PBE+D3(BJ) predicts that GaS (space group R-3m) (-1% uniaxial strain along [1-100]) has an E_strain of 0.741 meV/atom and an applied uniaxial stress (σ > 0 for tension) of -0.968 GPa.

LDA predicts that the rhenium molybdenum selenide ReMoSe4 (space group P-6m2) has a mean density of states in a window of roughly ±0.2 eV centred on E_F of 0.634 states/eV per atom and a largest local magnetic moment (spin contribution) of 0.030 μ_B.

GGA-PBEsol gives ordered TiSi0.5Ge0.5 (space group P2/m) ((001) biaxial strain, ε = +1.5%) a cell volume per atom of 15.1 Å³/atom.

PBE+U gives the sodium silver chromium fluoride NaAg2CrF6 (space group P21/c) a largest local magnetic moment (spin contribution) of 2.920 μ_B.

r²SCAN gives Ga6Al2P7As (space group P3m1) (+2.25% biaxial strain in the (0001) plane, other dimensions held) an average electron effective mass of 0.19 m_e.

GGA-PBE predicts that the zirconium tungsten nitride ZrWN2 (space group P-6m2) has a mean density of states in a window of roughly ±0.2 eV centred on E_F of 0.153 states/eV per atom and a Fermi velocity averaged over the Fermi surface of 2.757 10⁵ m/s.

GGA-PBE predicts that the strontium titanium tin oxide Sr2TiSnO6 (space group I4/m) has a formation enthalpy of -2.68 eV atom⁻¹.

GGA-PBE predicts that LaSbTe (space group P4/nmm) has a cell volume per atom of 31.5 Å³/atom.

GGA-PBE gives YAl3O6 (space group C2/m) (+1.5% biaxial strain in the (001) plane) a lattice parameter a of 10.94 angstrom, a b-axis lattice constant of 3.335 angstrom, a c lattice constant of 6.896 angstrom, a D_calc of 3.708 g/cm³, an average nearest-neighbor distance of 1.856 angstrom and a shortest Y–X distance (X in the first shell) of 2.242 angstrom.

GGA-PBEsol predicts that SnCdGe2N4 (space group Cm) (remark: doubtful: the gap is so narrow that the bands may be inverted) has an average electron effective mass of 0.43 m_e.

PBEsol+U predicts that cubic perovskite KNiF3 (space group Pm-3m) (+1.5% biaxial strain in the (001) plane) (remark: not the ground state) has a largest local magnetic moment (spin contribution) of 1.802 μ_B, an E_strain of 3.508 meV/atom and an average in-plane stress (tensile positive) of 2.769 GPa. Measurements on unstrained KNiF3 (perovskite, Pm-3m) find an ordered moment of 1.9 μB (for Ni, neutron diffraction).

PET-OMat-S (machine-learned potential) gives BaSr2Ti3O9 (space group P4/mmm) (+3% uniaxial strain along [110], other dimensions held) an E_strain of 10.26 meV/atom and an applied uniaxial stress (σ > 0 for tension) of 8.512 GPa.

PET-OMAD-S (machine-learned potential) gives HfWO5 (space group Pm) (+2.25% uniaxial strain along [100]) an E_strain of 3.324 meV/atom and an applied uniaxial stress (σ > 0 for tension) of 3.166 GPa.

MACE-MPA-0 (machine-learned potential) gives intermetallic PdNiSn2 (space group Pmn21) a formation enthalpy of -0.33 eV atom⁻¹.

GGA-PBE gives PbSi5Ge6 (space group P3m1) (+3% [0001] uniaxial strain, lateral dimensions fixed) a mean density of states in a window of roughly ±0.4 eV centred on E_F of 0.172 states/eV per atom, an E_strain of 7.505 meV/atom and an applied uniaxial stress (σ > 0 for tension) of 2.960 GPa.

PET-MAD-S 1.6 (machine-learned potential) predicts that BaSi6N8 (space group Imm2) has a cell volume per atom of 12.0 Å³/atom.

HSE06+D3(BJ) predicts that magnesium orthosilicate (space group Fd-3m) (sheared by +5.4% between the [001] and [110] axes) has a computed direct band gap of 6.450 eV. Measurements on unstrained Mg2SiO4 (forsterite, Pnma) find a band gap of 8.7 eV (300 K, normal-incidence specular reflectance).

GGA-PBE gives the gallium aluminum antimonide Ga2AlSb3 (space group P3m1) (remark: doubtful: the gap is so narrow that the bands may be inverted) an average electron effective mass of 0.02 m_e.

GGA-PBE predicts that the holmium chromium nickel carbide Ho3Cr6NiC2 (space group Ama2) has a cell volume per atom of 14.5 Å³/atom.

GGA-PBE predicts that TaAs (space group F-43m) has a cell volume per atom of 24.5 Å³/atom.

GGA-PBE predicts that GeWO5 (space group Pmma) (+1.5% uniaxial strain along [100]) has a lattice parameter a of 6.867 angstrom, a b-axis lattice constant of 3.729 angstrom, a c lattice constant of 6.127 angstrom, a D_calc of 7.122 g/cm³, an average nearest-neighbor distance of 1.900 angstrom and a shortest Ge–X distance (X in the first shell) of 1.865 angstrom.

MACE-MPA-0+D3(BJ) (machine-learned potential) gives Li2Mg2CO (space group R3m) (remark: without LO-TO splitting) a highest phonon wavenumber at q = 0 (without LO–TO splitting) of 577 cm^-1.

GW (G0W0@PBE) predicts that rhombohedral germanium selenide (remark: doubtful: the step to a band edge, which was taken from another method's bands, may not hold here) has a computed direct band gap of 0.187 eV. Experimentally, GeSe (Pnma) has a smallest direct gap of 1.15 eV (single crystal, room-temperature absorption).

r²SCAN predicts that Hf2ZrTiSi4 (space group Pm) (+4.5% biaxial strain in the (001) plane) has a longest Ti–X distance (X = first-shell neighbor) of 2.867 angstrom and an ε_zz (z normal to the (001) plane) of -3.403 %.

GGA-PBEsol gives Ruddlesden–Popper potassium tetrafluoronickelate(II) (sheared by +1.12% between the [100] and [001] axes) (remark: doubtful) a computed VBM–CBM gap of 1.53 eV.

LDA predicts that rock salt indium antimonide (remark: without LO-TO splitting) has a highest phonon wavenumber at q = 0 (without LO–TO splitting) of 109 cm^-1. Experimentally, InSb (zincblende, F-43m) has a highest zone-centre phonon of 179.6 cm⁻¹ (300 K, polarized micro-Raman).

GGA-PBEsol predicts that In2SbCl (space group Pmn21) (+2% uniaxial deformation along [010]) has a cell volume per atom of 29.0 Å³/atom.

PBE+D3(BJ) gives 3R-WS2 (space group R3m) (+2% biaxial strain in the (10-10) plane, other dimensions held) a computed VBM–CBM gap of 1.01 eV. Measurements on unstrained WS2 (3R, R3m) find an optical gap of 2.07 eV.

rSCAN gives ordered InAs0.25Sb0.75 (space group P3m1) (remark: doubtful) a mean density of states in a window of roughly ±0.2 eV centred on E_F of 0.029 states/eV per atom.

GGA-PBE predicts that intermetallic TiNiAl (space group Amm2) (+3% uniaxial deformation along [010]) has a net magnetic moment μ of 0.19 μB/atom.

GGA-PBE predicts that HfGeSiO6 (space group P2) has a cell volume per atom of 18.4 Å³/atom.

GGA-PBEsol gives ordered Ge0.2Si0.8C (space group Cm) ((100) biaxial strain, ε = +4.5%) a cell volume per atom of 11.4 Å³/atom.